First-principles data

Calculations on MgCdTe2 [R3m] (-1% biaxial strain in the (0001) plane) with DFT-PBEsol yield a lattice parameter a of 4.533 Å, a cell parameter along the c axis of 22.54 Å, a mass per unit volume of 4.869 g/cm^3, an average nearest-neighbor distance ⟨dNN⟩ of 2.784 Å, a shortest center-to-vertex distance in the Te coordination polyhedron of 2.775 Å and a longest Te–neighbour distance in the first coordination sphere of 2.807 Å. With PET-OMat-S+D3(BJ) (machine-learned potential), we obtain for BAl3As4 [No. 38] an atomic volume of 20 Å3/atom. With MACE-MPA-0 (machine-learned potential), we obtain for gamma-Nb4N3 [I4/mmm] an atomic volume of 12 Å3/atom. With DFT-PBE, we obtain for a two-dimensional crystal of PtSSe (remark: doubtful) an electron affinity (EA) of 4.8 eV. Calculations on CoCuIn [No. 194] with DFT-PBE yield a computed band-gap energy of 0.0 eV. Calculations on CrTiHfN3 [P3m1] with PET-OMat-S (machine-learned potential) yield a formation energy of -1.3 eV atom⁻¹. With DFT-r2SCAN, we obtain for In4Te5O [No. 8] an average distance from the O site to its 2 nearest neighbors of 1.998 Å. With DFT-PBEsol, we obtain for GaAlO3 [No. 161] a ΔE relative to R3 of -5.08 meV/atom. Calculations on Sr2ZrSnO6 [No. 25] with DFT-PBE yield a formation energy of -2.7 eV atom⁻¹. With DFT-r2SCAN, we obtain for a two-dimensional crystal of ZrSnSe4 (+1.5% equibiaxial in-plane strain) an average nearest-neighbor distance ⟨dNN⟩ of 2.707 Å, a height difference Δz between the highest and lowest atoms of 3.092 Å, a shortest center-to-vertex distance in the Zr coordination polyhedron of 2.704 Å and a longest Zr–neighbour distance in the first coordination sphere of 2.766 Å. With DFT-PBE, we obtain for MgZnO2 [Cm] (+4.5% uniaxial strain along [010]) a me* of 0.26 m0. With DFT-PBEsol, we obtain for AgNbO3 [No. 161] a ⟨ε∞⟩ of 7.254 and a static refractive index n(0) averaged over directions of 2.693. With optB88-vdW, we obtain for WMoTe4 [No. 51] a me* of 0.63 m0. With DFT-PBE, we obtain for CuGeO2 [No. 36] a lattice parameter a of 3.960 Å, a b of 5.377 Å, a cell parameter along the c axis of 9.241 Å, a mass per unit volume of 5.677 g/cm^3, an average nearest-neighbor distance ⟨dNN⟩ of 1.939 Å and a shortest center-to-vertex distance in the Cu coordination polyhedron of 2.014 Å. Calculations on CoNiGeSi [No. 4] (+1.2% [010] uniaxial strain) with DFT-PBE yield an atomic volume of 12 Å3/atom. With DFT-PBEsol, we obtain for IrPtNi2Si4 [No. 6] (-2.4% isotropic strain within the (100) plane) an atomic volume of 13 Å3/atom. With HSE06@PBE, we obtain for Ga3PAs2 [No. 156] (pressurized to 2 GPa) a computed band-gap energy of 1.3 eV. With DFT-PBEsol, we obtain for TiSiO4 [No. 164] (fixed GeSiO4 cell) a me* of 1.11 m0. Calculations on PbGeO3 [No. 221] with DFT (LDA) (remark: doubtful) yield an electronic DOS in a window of about ±0.2 eV centered on the Fermi energy of 0.015 states/eV per atom. Calculations on Sr2ZrPbO6 [No. 99] with SevenNet-0 (machine-learned potential) yield an isotropic shear modulus μ (Hill approximation) of 35.94 GPa, an E_Hill of 96.70 GPa, an elastic stiffness c11 of 213.8 GPa, an elastic stiffness c12 of 69.21 GPa, an elastic stiffness c13 of 70.39 GPa and an elastic stiffness c33 of 123.4 GPa. Calculations on Cd7S2Se5 [No. 160] with DFT-PBE yield a mass per unit volume of 5.145 g/cm^3, an average nearest-neighbor distance ⟨dNN⟩ of 2.638 Å, a lattice parameter a of 4.330 Å, a cell parameter along the c axis of 74.30 Å and an average distance from the Cd site to its 4 nearest neighbors of 2.653 Å. Calculations on Zn2SeTe [P-4m2] with DFT-PBE yield a formation energy of -0.6 eV atom⁻¹. Calculations on Ca2ZrTiO6 [No. 25] with MACE-MPA-0 (machine-learned potential) yield an atomic volume of 14 Å3/atom. Calculations on rock-salt RbBr [Fm-3m] (-1.5% biaxial strain in the (110) plane) with DFT-PBEsol yield an εs of 5. As measured, unstrained RbBr (NaCl structure, Fm-3m) has a static permittivity of 4.87 (300 K). Calculations on MgHgTe2 [No. 123] with DFT-PBEsol yield an atomic volume of 27 Å3/atom. Calculations on V2NiSi6 [Immm] with optB88-vdW yield an electronic DOS in a window of about ±0.2 eV centered on the Fermi energy of 0.511 states/eV per atom. With PET-MAD-S 1.6 (machine-learned potential), we obtain for LaAgAl3 [No. 107] (remark: without LO-TO splitting) a highest phonon wavenumber at q = 0 (without LO–TO splitting) of 319 1/cm. With GFN1-xTB (tight binding), we obtain for Ga5P4As [No. 44] (fixed Al5P4As cell) an isotropic shear modulus μ (Hill approximation) of 40.18 GPa and an E_Hill of 104.6 GPa. With optB88-vdW, we obtain for La3Zn [No. 221] an atomic volume of 32 Å3/atom. With SCAN, we obtain for Zr2CS MAX phase (pressurized to 7.5 GPa) an atomic volume of 15 Å3/atom. When Zr2CS (P63/mmc) at ambient pressure is measured, the volume is 15.12 Å³/atom (diffraction). Calculations on LuPtCu4 [No. 216] with PET-OMat-S (machine-learned potential) yield an atomic volume of 14 Å3/atom. With DFT-PBEsol, we obtain for a two-dimensional crystal of Al2SeS an average nearest-neighbor distance ⟨dNN⟩ of 2.383 Å, a height difference Δz between the highest and lowest atoms of 4.841 Å, a lattice parameter a of 3.633 Å and an average distance from the Al site to its 4 nearest neighbors of 2.433 Å.